Computed values

| formula | symmetry | case | theory | remark | volume [Å³ per atom] | experimental value |
|---|---|---|---|---|---|---|
| PtV$_2$Se$_6$ | C2/m | spin polarization neglected | r2SCAN+D3(BJ) | - | 20.1 | - |
| Sc3Zn4Si4 | Immm | -2.4% uniaxial strain along [010] | r2SCAN | - | 16.1 | - |
| MgZr$_2$Mo | P4/mmm | - | PET-OMat-S (machine-learned potential) | - | 20.8 | - |
| Nb3Ta5 | P4/mmm | - | MACE-MPA-0 (machine-learned potential) | - | 18.3 | - |
| Ba$_3$Cu$_6$SiGe$_2$ | C2/m | (001) in-plane biaxial strain of +1.5% | PBEsol | - | 21.6 | - |
| Ga$_6$TeSe$_2$S$_3$ | P3m1 | uniaxial [1-100] strain of +1.5% | r2SCAN+D3(BJ) | - | 24.0 | - |
| β-bismuth niobate | - | - | PET-OMat-S (machine-learned potential) | - | 14.2 | volume 13.55 Å³/atom (diffraction) |
| NaBeAs | P4/nmm | - | PBEsol | - | 17.1 | NaBeAs (P63/mmc): volume 18.85 Å³/atom (diffraction) |
| MgPd$_2$Ag | Fm-3m | - | PBEsol | - | 15.5 | - |
| C$_{22}$H$_8$S$_6$ | P-1 | 1 GPa | HSE06+D3 | doubtful: the cell isn't fully relaxed | 11.5 | C22H8S6 (P-1) at ambient pressure: volume 12.17 Å³/atom (298 K, diffraction) |
| Al6Te2Se3S | P3m1 | +2% biaxial strain in the (0001) plane | HSE06+D3 | - | 27.5 | - |
| SrGaTaSe$_5$ | C2/c | - | r2SCAN | - | 26.9 | - |
| In$_3$GaNSb$_3$ | Pm | - | PET-MAD-S 1.6 (machine-learned potential) | - | 27.5 | - |
| AgGaGeSe4 | I-4 | - | MACE-MPA-0 (machine-learned potential) | - | 26.3 | - |
| SrAgCl$_6$ | R-3m | - | LDA | doubtful: it relaxed to a cell whose proportions differ from the given one's by over 8% | 23.4 | - |
| PdCo$_2$PtSn$_2$ | P3m1 | - | LDA | doubtful | 14.8 | - |